First-principles data

DFT-HSE06 predicts that chalcopyrite GaCuTe2 in I-42d (uniaxial [001] strain of -0.75%) (remark: without LO-TO splitting) has a highest zone-center phonon frequency of 210 cm-1.
DFT-r2SCAN predicts that TlKH2F4 in I422 has a volume of 14.4 Å³/atom.
DFT-PBEsol gives ScMgGe2 in P4/mmm a formation energy of -0.49 eV/atom.
PET-OMAD-S (machine-learned potential) predicts that ZnSrAsF in P4/nmm (remark: without LO-TO splitting) has a highest zone-center phonon frequency of 285 cm-1.
WC predicts that OsCsF6 in R-3m has a lowest optical phonon at the zone centre (negative if imaginary) of -72.36 cm⁻¹.
DFT-HSE06 gives La3SeS2 in P-3m1 (with the lattice vectors of Y3SeS2) a theoretical band gap of 0.00 eV.
DFT-HSE06 gives Ti4Cd3 in P6/mmm a net magnetic moment of 0.24 μB/atom.
DFT-PBEsol predicts that HgBaSe2 in Amm2 (uniaxial [100] strain of +1%) (remark: doubtful) has a static dielectric constant of 15.1.
r2SCAN+SOC gives GaAg3Ba2 in Pmm2 a volume of 29.3 Å³/atom.
DFT-r2SCAN predicts that Ba6HfO8 in Fm-3m has a lowest optical phonon at the zone centre (negative if imaginary) of 25.45 cm⁻¹, a mean electronic relative permittivity of 3.653, a long-wavelength refractive index (mean over directions) of 1.911 and a birefringence (extraordinary less ordinary index) of 0.000.
DFT (LDA) gives CuAuTe2 in P3m1 a density of states within about 0.2 eV of the Fermi level of 0.633 states/eV per atom and a mean Fermi velocity of 5.849 10⁵ m/s.
DFT-PBEsol gives CdNaCl3 in Pm-3m a mean electron effective mass of 0.24 m_e.
SevenNet-0 (machine-learned potential) gives CuGeF6 in P-1 (-0.5% biaxial strain in the (001) plane) a lowest optical phonon at the zone centre (negative if imaginary) of 81.04 cm⁻¹.
PET-OMat-S (machine-learned potential) gives La6AsP3Se2 in C2 (+0.8% biaxial strain in the (100) plane) a lowest optical phonon at the zone centre (negative if imaginary) of 85.19 cm⁻¹.
DFT-r2SCAN gives Al2CdSe4 in P-42m a volume of 25.9 Å³/atom. Experimentally, Al2CdSe4 (I-4) has a volume of 25.20 Å³/atom (diffraction).
DFT-PBEsol predicts that Si3GeSn2 in I-4m2 (+3% isotropic strain within the (001) plane) has an energy relative to the unstrained cell of 14.28 meV/atom and a mean in-plane stress, positive in tension of 2.979 GPa.
HSE03 predicts that Zr2Co in I4/mcm has a density of states within about 0.2 eV of the Fermi level of 0.807 states/eV per atom.
DFT-HSE06 predicts that ordered CuIn0.5Al0.5O2 in P2/m has a theoretical band gap of 2.52 eV.
PET-OMAD-S (machine-learned potential) predicts that InB4P3As2 in Imm2 (remark: without LO-TO splitting) has a highest zone-center phonon frequency of 752 cm-1.
mBEEF predicts that HfVI6 in C2/m has a largest spin moment on one atom of 2.565 μB.
DFT-r2SCAN gives W2NbCN2 in Amm2 a volume of 10.5 Å³/atom.
DFT-HSE06 gives ordered Sr0.75Ca0.25Se2 in P2 (uniaxial [001] strain of +1.6%) a lowest optical phonon at the zone centre (negative if imaginary) of 52.48 cm⁻¹.
DFT-PBEsol gives SnCu2Y2 in Cmmm a phonon-limited resistivity at 300 K of 38.2 μΩ cm.
DFT-r2SCAN gives CdTi2 in I4/mmm (with the lattice vectors of Ti2Ir) a theoretical band gap of 0.00 eV.